With PET-OMat-S (machine-learned potential), we obtain for Ti2NbSn intermetallic in Ama2, #40 a bulk modulus of 119 GPa.

With LDA, we obtain for silver on the tin site (site 1 of 2) in tin sulfide (SnS2) in R-3m, #166 (1 in 12) (remark: doubtful) a substitution energy of 2.3 eV.

With r2SCAN+D4, we obtain for the (11-20) surface of BaCaAs2 in P-6m2 (9.4 Å film) (remark: doubtful) a work function of 2.6 eV.

With BEEF-vdW, we obtain for a neutral vacancy on the magnesium sublattice (site 1 of 3) in Mg5Ag4Cu intermetallic in P4/mmm, #123 (40-atom cell, from the pure elements) (remark: doubtful: it includes the strain energy of another functional's geometry) a defect formation energy of 1.1 eV.

Calculations on HfTiNbN3 in P3m1 with PBEsol yield a bulk modulus of 297 GPa.

Calculations on Mg6Sc6Zr2Ti intermetallic in Fmmm, #69 with SevenNet-0 (machine-learned potential) yield a bulk modulus of 59 GPa.

Calculations on the (11-20) surface of Ba2Pt6GeAs in R-3m (10.0 Å film) with r²SCAN yield a mean distance to the nearest neighbour of 2.601 Å, a distance between the film's outermost nuclei of 9.145 Å and a shortest distance between two atoms of 2.422 Å.

With r²SCAN, we obtain for Sn substituting for Cr in C15 NbCr2 in Fd-3m (1 in 16) a density of states within about 0.4 eV of the Fermi level of 0.903 states/eV per atom.

With r2SCAN+SOC, we obtain for the (010) surface of TiTa2Mo intermetallic in Immm, #71 (4.6 Å film) a work function of 4.6 eV.

With PBEsol, we obtain for the (100) surface of ytterbium chromium silicide (YbCr2Si2) in I4/mmm, #139 (7.4 Å film) (remark: doubtful) a net moment of 0.3 μB/atom.

Calculations on a neutral N interstitial in YWN3 in Pmc21 (30-atom cell, from the pure elements) with PET-OMat-S (machine-learned potential) yield a defect formation energy of 2.7 eV.

Calculations on Ba2UMnS2O4 in I4/mmm with optB88-vdW+U (remark: doubtful: it includes the strain energy of another functional's geometry) yield an energy of mixing from Ba2UMnO6 and Ba2UMnS6 in the Fm-3m structure of 23.15 meV/atom.

With r2SCAN+SOC, we obtain for the (110) surface of Sc2HfCu intermetallic in P4/mmm, #123 (6.7 Å film) a density of states within about 0.2 eV of the Fermi level of 1.262 states/eV per atom.

With HISS, we obtain for the (001) surface of alpha-NaVO3 in C2/c (11.1 Å film) a calculated band gap of 5.5 eV. Measurements on bulk NaVO3 (C2/c) find a band gap of 3.1 eV (powder, 295 K, diffuse reflectance).

Calculations on the (11-20) surface of InGa3BP5 in R3m, #160 (5.7 Å film) with HISS (remark: doubtful: it includes the strain energy of another functional's geometry) yield a surface energy of 0.7 J/m2.

Calculations on the (100) surface of TiIn3 in I4/mmm (8.3 Å film) with HSE06 yield a calculated band gap of 0.0 eV.

Calculations on Ti4RhPd intermetallic in P4/mmm, #123 with r²SCAN yield a density of states within about 0.2 eV of the Fermi level of 0.627 states/eV per atom.

With SevenNet-0 (machine-learned potential), we obtain for Nb5CoRu5Pt intermetallic in Imm2, #44 (remark: doubtful: it relaxed to a cell whose proportions differ from the given one's by over 8%) a shear modulus (Hill average) of 22.97 GPa, a Young's modulus (Hill average) of 66.23 GPa, a highest zone-centre vibration of the computed cell of 187.6 cm⁻¹, an energy of mixing from Nb5Ru6Pt and Nb5Co6Pt in the Immm structure of 3.786 meV/atom, a Poisson's ratio (Hill average) of 0.442 and a longitudinal speed of sound in a polycrystal of 4.513 km/s.

With PBEsol, we obtain for the (100) surface of lead tin selenide (PbSnSe2) in Cmmm, #65 (10.6 Å film) (remark: doubtful) a surface energy of 0.4 J/m2.

With PBEsol, we obtain for NdScO3 in Pnma a lattice constant a of 5.747 Å, a lattice constant b of 7.927 Å, a lattice constant c of 5.533 Å, a density of 6.250 g/cm³, a mean distance to the nearest neighbour of 2.125 Å and a shortest distance between two atoms of 2.081 Å. In the lab, it shows a = 5.776, b = 8.003, c = 5.576 Å (orthorhombic perovskite, Pnma setting, powder X-ray diffraction, on the paper's own axes) and a density of 6.122 g/cm³ (perovskite, from unit-cell volume).

With rMS-RPBEl, we obtain for platinum on the titanium site in GdFeO3-type LaTiO3 (1 in 8) a density of states within about 0.4 eV of the Fermi level of 0.396 states/eV per atom.

With r²SCAN, we obtain for cadmium on the gold site (9-fold site) in SrAu4Zn6 intermetallic in P-6m2, #187 (25% Cd) (remark: doubtful: the k-mesh, or the interpolation on it, may be too coarse) a lattice constant a of 7.340 Å and a lattice constant c of 4.380 Å.

With HSE06, we obtain for ordered GaSb0.25P0.75 in P6_3mc, #186 a volume of 22 Å³/atom.

With PBEsol, we obtain for B20 CrGe a calculated band gap of 0.0 eV.

With TASK, we obtain for the (100) surface of lanthanum thallium telluride (LaTl5Te4) in C2/m, #12 (9.9 Å film) an ionization energy of 4.0 eV.

With MGGAC, we obtain for the (100) surface of Ta4W4Mo3 intermetallic in C2/m, #12 (14.3 Å film) a density of states within about 0.2 eV of the Fermi level of 0.711 states/eV per atom.

With r2SCAN+D3(BJ), we obtain for Zr5TaZn4 intermetallic in P4/mmm, #123 an energy of formation of -0.2 eV/atom.

Calculations on the (0001) surface of trigonal Te (4.0 Å film) with WC (remark: doubtful: it includes the strain energy of another functional's geometry) yield a surface energy of 0.7 J/m2.

With TM, we obtain for Au12Ag3Al intermetallic in P4/mmm, #123 a density of states within about 0.4 eV of the Fermi level of 0.302 states/eV per atom.

With PET-OMat-S (machine-learned potential), we obtain for Mn8Co4SiGe3 in P-43m, #215 a transverse speed of sound in a polycrystal of 3.414 km/s and an elastic Debye temperature of 501.0 K.

With HSE06, we obtain for the (100) surface of cesium bismuth fluoride (CsBi2F7) in Cmmm, #65 (14.5 Å film) an ionization energy of 7.3 eV.

Calculations on a neutral vacancy on the silver sublattice (4-fold site) in Ag5F3Br2 in C2/m, #12 (30-atom cell) with r²SCAN yield a mean outward shift of the defect site's first shell of neighbours of 0.250 Å and a largest shift of a host atom of 0.383 Å.